Computed values

When the (112̄2) hexagonal intermetallic TaAu₂ surface (P6/mmm, No. 191) is calculated with r2SCAN+rVV10, the surface energy is 2.10 J/m².
When LaHTe (P-6m2) is calculated with DFT (r2SCAN), the density is 6.41 g/cm³, the energy above competing phases is -101 meV/atom and the cohesive energy is 4.33 eV/atom.
When rhombohedral CuSiAsS (R3m, No. 160) is calculated with r2SCANh, the electronic permittivity is 9.14, the lowest optical vibration at Γ is 79 cm⁻¹ and the highest vibration at Γ, with the longitudinal shift is 594 cm⁻¹.
When trigonal molybdenum sulfide selenide (P3̄m1, No. 164) (temperature: 300, mass of: Se, mass: 32.1) is calculated with Boltzmann equation in r2SCAN+rVV10, with Se's mass set to 32.1, the share of the lattice thermal conductivity that is tunnelling between modes at 300 K by the Boltzmann equation in r2SCAN, with one element's mass changed is 0.00 %, the share of the heat-carrying phonons' scattering that is by four-phonon collisions at 300 K by the Boltzmann equation in r2SCAN, with one element's mass changed is 3.0 %, the free path beyond which half of the heat is carried at 300 K by the Boltzmann equation in r2SCAN, with one element's mass changed is 136.5 nm, the lattice thermal conductivity along a at 300 K by the Boltzmann equation in r2SCAN, with one element's mass changed is 84.47 W/(m K), the lattice thermal conductivity along b at 300 K by the Boltzmann equation in r2SCAN, with one element's mass changed is 84.47 W/(m K) and the lattice thermal conductivity along c at 300 K by the Boltzmann equation in r2SCAN, with one element's mass changed is 2.03 W/(m K).
We ran hybrid DFT (HSE06) on rhombohedral Na₃Li₃Lu₄O₉ (sodium lithium lutetium oxide) (R3m, No. 160) and found that its calculated least direct gap is 3.02 eV, its density is 6.50 g/cm³ and its energy above competing phases is 60 meV/atom.
We ran Boltzmann equation in PET-MAD, on a structure that the potential relaxed and DFT didn't on tetragonal NaLaZn₂As₂O (P4/nmm, No. 129) (temperature: 300) and found that its share of the lattice thermal conductivity that is tunnelling between modes at 300 K by the Boltzmann equation in a learned potential is 5.60 %, its share of the heat-carrying phonons' scattering that is by four-phonon collisions at 300 K by the Boltzmann equation in a learned potential is 7.5 %, its free path beyond which half of the heat is carried at 300 K by the Boltzmann equation in a learned potential is 12.9 nm, its lattice thermal conductivity along a at 300 K by the Boltzmann equation in a learned potential is 4.50 W/(m K), its lattice thermal conductivity along b at 300 K by the Boltzmann equation in a learned potential is 4.50 W/(m K) and its lattice thermal conductivity along c at 300 K by the Boltzmann equation in a learned potential is 1.27 W/(m K).
When InP2N4 (P-62m) is calculated with hybrid DFT (HSE06), the volume is 13.8 Å³ per atom.
We ran r2SCAN+rVV10 on the (100) cubic Ba₃Sn₂O₅S₂ surface (I2₁3, No. 199) (remark: perhaps lowered by a distortion) and found that its surface energy is 0.59 J/m².
We ran DFT (r2SCAN) on monoclinic ScSbO₄ (P2₁/c, No. 14) and found that its lattice thermal conductivity along a at 300 K by the Boltzmann equation in r2SCAN is 20.45 W/(m K), its lattice thermal conductivity along b at 300 K by the Boltzmann equation in r2SCAN is 20.43 W/(m K), its lattice thermal conductivity along c at 300 K by the Boltzmann equation in r2SCAN is 23.94 W/(m K), its free path beyond which half of the heat is carried at 300 K by the Boltzmann equation in r2SCAN is 71.1 nm, its mean lattice thermal conductivity with one isotope of each element at 300 K by the Boltzmann equation in r2SCAN is 21.88 W/(m K) and its share of the heat-carrying phonons' scattering that is by four-phonon collisions at 300 K by the Boltzmann equation in r2SCAN is 2.9 %.
We ran DFT (r2SCAN) on the (001) facet of tetragonal Zr₂OsPtSb₂ (zirconium osmium platinum antimonide) (P4̄m2, No. 115) and found that its surface energy is 1.72 J/m².
As measured, RbH (Fm-3m) has an optical gap of 4.91 eV (at an unstated temperature, by optical transmission). We ran hybrid DFT (HSE06) on hexagonal rubidium hydride (P6₃/mmc, No. 194) and found that its calculated least direct gap is 3.77 eV.
We ran r2SCAN+U on ScMoO2 (C2/c) and found that its density is 5.14 g/cm³ and its energy above competing phases is 277 meV/atom.
When triclinic NaBi₃S₅ (sodium bismuth sulfide) (P1̄, No. 2) is calculated with a fit to the RPA's screening (on r2SCAN's bands), the inverse range of the screening is 1.17 Å⁻¹.
When orthorhombic LaY₄Te₆ (lanthanum yttrium telluride) (Cmcm, No. 63) is calculated with r2SCAN+rVV10, the magnetic moment is 0.00 μB per atom.
When the (011̄2) trigonal intermetallic LiNiGa surface (P3̄m1, No. 164) (non-spin-polarized) is calculated with DFT (r2SCAN), the work function is 3.94 eV.
We ran DFT (r2SCAN) on tetragonal CoNi₄Si₁₀ (cobalt nickel silicide) (I4/m, No. 87) and found that its calculated band gap is 0.00 eV.